Simulation summary

Task: estimate the PBEsol+DMFT result for V_{Al}⁰ (site 3 of 4) in NbMoCoAl₉ (P312, trigonal) (36-atom cell).
Answer: largest lasting moment of a d shell in the paramagnet 0.422 μB and largest instantaneous moment of a d shell 1.771 μB

Task: estimate the vdW-DF2 result for Pt₃NiO₈ (R3̄m, rhombohedral) (remark: doubtful).
Answer: hole mass (harmonic mean over directions) 7.296 m_e

Task: estimate the GGA-PBEsol result for YScCu(100) surface (P4/nmm, tetragonal) (11.1 Å film).
Answer: work function 3.08 eV

Q: What does GGA-PBEsol give for Cs₂WO₂F₄(010) surface (C2/m, monoclinic) (9.2 Å film)?
A: The electron affinity is 3.53 eV.

Task: estimate the GGA-PBEsol result for a film with its surfaces parallel to the (100) planes of RuRh₃ (about 8 Å thick, with Os for the outermost Ru).
Answer: work function 5.32 eV

Q: What does HISS give for Sc₂AsSe(112̄0) surface (R3̄m, rhombohedral) (7.6 Å film)?
A: The density of states within about 0.2 eV of the Fermi level is 0.503 states/eV per atom.

Q: What does LDA give for FeB₄ (P6₃/mmc, hexagonal)?
A: The density of states within about 0.2 eV of the Fermi level is 0.322 states/eV per atom, the spin polarisation near the Fermi level is 3.03 % and the largest spin moment on one atom is 0.725 μB.

Task: estimate the PET-OMAD-S (machine-learned potential) result for Ga₇N₃Sb₂As₂ (P1, triclinic).
Answer: energy of formation -0.13 eV/atom

Task: estimate the r²SCAN+SOC result for Li_{Zn} in Sr₄Zn (I4/mmm, tetragonal) (1 in 5).
Answer: substitution energy 0.38 eV

Q: What does r²SCAN+D3(BJ)-ATM give for V3PO7 (R3m)?
A: The largest spin moment on one atom is 1.634 μB.

Q: What does GGA-PBEsol give for Pt₃Zn₂(110) surface (P4/mmm, tetragonal) (7.9 Å film)?
A: The work function is 5.08 eV.

Q: What does r²SCAN give for Ti6Rh8NiPd (I4/mmm) (remark: doubtful: the average over energy may be far from the value at the Fermi level itself, and can even change the other way)?
A: The density of states within about 0.4 eV of the Fermi level is 0.674 states/eV per atom.

Q: What does r²SCAN give for SrZrPd₂(110) surface (P4/mmm, tetragonal) (7.2 Å film)?
A: The work function is 2.96 eV.

Q: What does GGA-PBEsol give for HfCoNiIn (F4̄3m, cubic)?
A: The bulk modulus is 167 GPa.

Task: estimate the PBEsol+DMFT result for Pb_{Pt} (next to 4 Co, 4 Ni and 4 Pt) in CoPt₂Ni₂ (I4mm, tetragonal) (1 in 10).
Answer: largest lasting moment of a d shell in the paramagnet 1.394 μB and largest instantaneous moment of a d shell 1.816 μB

Q: What does PBEsol+DMFT give for Cu_{Ni} in NbNi₃Se₄ (P4̄3m, cubic) (1 in 12)?
A: The largest lasting moment of a d shell in the paramagnet is 0.437 μB and the largest instantaneous moment of a d shell is 1.660 μB.

In the lab, undoped WMoS4 (alloy, P63/mmc) shows a band gap of 1.4 eV (photoluminescence at ambient conditions).
Task: estimate the r²SCAN+D3(BJ) result for Br substituting for S (next to 3 Mo) in WMoS4 (P-6m2) (1 in 16).
Answer: theoretical widest gap near the Fermi level 0.586 eV and theoretical gap between filled and empty levels 0.000 eV

Q: What does r²SCAN give for Nb4BC7 (P-6m2)?
A: The density is 7.107 g/cm³, the mean distance to the nearest neighbour is 1.842 Å, the lattice constant a is 2.757 Å, the lattice constant c is 16.55 Å, the mean distance from B to its 3 nearest neighbours is 1.592 Å and the mean distance from C to its 3 nearest neighbours is 1.635 Å.

Q: What does r²SCAN+rVV10 give for Y₂Ge₅(100) surface (Pmmn, orthorhombic) (5.8 Å film) (remark: doubtful: it includes the strain energy of another functional's geometry)?
A: The surface energy is 1.28 J/m2.

Q: What does GGA-PBEsol give for Ag_{Zn} in AuCu₂Zn (Pmm2, orthorhombic) (1 in 8)?
A: The substitution energy is 0.51 eV.

Task: estimate the r²SCAN result for Bi_{Ti} in brannerite UTi₂O₆ (1 in 8) (remark: doubtful).
Answer: density of states within about 0.4 eV of the Fermi level 0.200 states/eV per atom and spin polarisation near the Fermi level 81.37 %

Q: What does PET-OMat-S (machine-learned potential) give for ZrTi₂Pd₅ (Imm2, orthorhombic)?
A: The energy of formation is -0.66 eV/atom.

Task: estimate the r²SCAN result for Cr₂MnZnF₈(100) surface (C2/m, monoclinic) (3.4 Å film) (remark: not the ground state).
Answer: surface energy 0.68 J/m2

Task: estimate the r²SCAN result for LaAu₂In₂(100) surface (I4/mmm, tetragonal) (8.7 Å film).
Answer: density of states within about 0.2 eV of the Fermi level 0.536 states/eV per atom

Experiment gives SrRuO3 (perovskite, Pnma) an ordered moment of 1.4 μB (for Ru, neutron diffraction).
Q: What does HSE give for SrRuO3 (I4/mcm)?
A: The density of states within about 0.4 eV of the Fermi level is 0.177 states/eV per atom, the spin polarisation near the Fermi level is -99.11 % and the largest spin moment on one atom is 1.260 μB.

In the lab, MgO (Fm-3m) shows an ionisation energy of 9.1 eV (UPS).
Task: estimate the HSE result for MgO(112̄0) surface (P6₃mc, hexagonal) (8.1 Å film).
Answer: ionization energy 6.50 eV

Q: What does LDA give for Ni_{Co} in NbIrCo₄ (F4̄3m, cubic) (1 in 16)?
A: The density of states within about 0.4 eV of the Fermi level is 1.500 states/eV per atom, the spin polarisation near the Fermi level is -40.83 %, the net spin moment of the cell is 18.09 μB and the largest spin moment on one atom is 1.179 μB.

Q: What does GGA-PBEsol give for Ti₂CoCu₃Al₂ (Pm, monoclinic)?
A: The density of states within about 0.4 eV of the Fermi level is 0.691 states/eV per atom.

Task: estimate the TPSS result for a neutral Ru vacancy (next to 4 Co, 4 Ru and 4 Ta) in Ta2Ru3Co3 (P4mm) (32-atom cell, from the pure elements) (remark: doubtful: it includes the strain energy of another functional's geometry).
Answer: defect formation energy 2.59 eV

Task: estimate the HSE result for In₂GaNSb₂(112̄0) surface (P3m1, trigonal) (4.1 Å film).
Answer: theoretical smallest direct gap 2.117 eV

Q: What does r²SCAN give for BaMgPt₂Ga₂ (C2/m, monoclinic)?
A: The density of states within about 0.4 eV of the Fermi level is 0.422 states/eV per atom.

Task: estimate the r²SCAN+rVV10+SOC result for Sn substituting for Al in Cu2ZnAlSe4 (I-42m) (1 in 4).
Answer: density of states within about 0.4 eV of the Fermi level 0.449 states/eV per atom